HfTa2Si3C6 in P3m1 was studied in PET-OMAD-S (machine-learned potential), where its compression modulus equals 193 GPa.
Ti3C2Ge MAX phase (at 3 GPa) was studied in r2SCAN+D3(BJ), where its cell volume per atom equals 12 Å3/atom.
Within GFN1-xTB (tight binding), C in Fd-3m is found to have a relative energy vs. the P63/mmc polymorph of -212.2 meV/atom.
Measurements on RbBi2 (Fd-3m) find a Debye temperature of 127 K (single crystal, calorimetric, low-temperature specific heat). Within PET-OMAD-S (machine-learned potential), Laves phase RbBi2 is found to have a longitudinal sound velocity v_l (polycrystalline) of 2.456 km/s, an isotropic aggregate V_S of 1.262 km/s and a Debye characteristic temperature from elastic data of 127.5 K.
fluorite-type PtSn2 in Fm-3m, cubic was studied in AM05, where its C44 equals 24.75 GPa.
Mg5S3Se2 in R3m was studied in PET-OMat-S (machine-learned potential) (remark: without LO-TO splitting), where its highest optical phonon frequency at Γ equals 388 1/cm.
Within r2SCAN+D3(BJ), MoTe4Br in P-1, triclinic is found to have a conduction-band effective mass of 0.44 mₑ.
MgY2Ge2 in P4/mbm was studied in BLYP, where its DOS near E_F (about ±0.2 eV) equals 0.271 states/eV per atom.
MgCdS2O8 in Amm2, orthorhombic was studied in SevenNet-l3i5 (machine-learned potential) (remark: without LO-TO splitting), where its highest optical phonon frequency at Γ equals 1151 1/cm.
Within DFT-PBE, CoNi3Si8 in R-3m, rhombohedral (+0.5% biaxial strain in the (0001) plane) is found to have a cell volume per atom of 13 Å3/atom.
SbI3 in R-3 (on the lattice of AsI3) was studied in PBEsol+D3(BJ), where its conduction-band effective mass equals 0.46 mₑ.
Within DFT (LDA), NbMo3 in Cmmm, orthorhombic (+2% uniaxial strain along [010]) is found to have a calculated band-gap energy of 0.0 eV.
Within DFT-PBEsol, Be2Ge in Fm-3m, cubic is found to have a lattice parameter a of 5.334 angstrom, a ρ of 3.969 g/cc, a mean NN distance of 2.309 angstrom, a distance from beryllium to the closest atom in its first coordination shell of 2.309 angstrom and a distance from Be to its farthest first-shell neighbor of 2.309 angstrom.
Within PET-OMat-S (machine-learned potential), PdAg3 in I4/mmm (-1.5% uniaxial strain along [001]) (remark: without LO-TO splitting) is found to have a highest optical phonon frequency at Γ of 176 1/cm.
CuAu-ordered In0.5Ga0.5Sb (+2% uniaxial strain along [110]) was studied in DFT-PBEsol (remark: without LO-TO splitting), where its highest optical phonon frequency at Γ equals 198 1/cm.
Experimentally, BaCO3 (Pnma) has a highest zone-centre phonon of 1520 cm⁻¹ (unpolarised Raman). witherite (barium carbonate) was studied in DFT-PBEsol (remark: without LO-TO splitting), where its highest optical phonon frequency at Γ equals 1506 1/cm.